Calculated properties

compound	space group	theory	formation energy [eV atom⁻¹]	expt.
Pa15SnN16	Im-3m	DFT (PBEsol)	-1.59	-
CaPtP	I41md	DFT (r2SCAN)	-1.27	-
Ni2Pt3	Cmmm	DFT (r2SCAN)	-0.10	-
lithium gadolinium tetraphosphate	C2/c	DFT (r2SCAN)	-2.66	-
Tm7Ta8MoC16	P-1	DFT (r2SCAN)	-0.68	-
TiNbAs	Pnma	DFT (r2SCAN)	-0.81	-
PrAuGa3	I4mm	r2SCAN+rVV10	-0.70	-
Sc3MoO6	R-3	DFT (r2SCAN)	-3.29	-
TiSn2O4	P42/mbc	DFT (r2SCAN)	-2.20	-
Lu5Ge3	P63/mcm	DFT (r2SCAN)	-0.87	formation enthalpy = -745 kJ/mol (give or take 0.023, at 298 K)
PbZr15O32	P1	PBE0	-3.43	-
Sc4ZrO	R-3m	DFT (r2SCAN)	-1.04	-
Ti5MoN6	C2/m	DFT (r2SCAN)	-1.68	-
Cd4SeS3	P-43m	DFT (r2SCAN)	-0.80	-
PdPtSi2	P21/m	DFT (r2SCAN)	-0.61	-
Zr2Ni3	Fdd2	DFT (r2SCAN)	-0.40	-
ScIr32In15B32	C2/m	DFT (r2SCAN)	-0.26	-
ScTaC	P-3m1	DFT (r2SCAN)	-0.64	-
Ga2Ti2O7	P21/c	DFT (r2SCAN)	-2.67	-
ZnScGaO4	R3m	DFT (r2SCAN)	-2.58	-
cubic perovskite PTO	-	vdW-DF-cx	-2.43	PbTiO3 (tetragonal, P4mm): formation enthalpy = -1145.2 kJ/mol (298 K)
Sr2Sc2Sn2O	I4/mmm	r2SCAN+rVV10	-1.57	-
Li4Tb3Sn4	Immm	DFT (r2SCAN)	-0.71	-
La2O	P-3m1	DFT (r2SCAN)	-1.93	-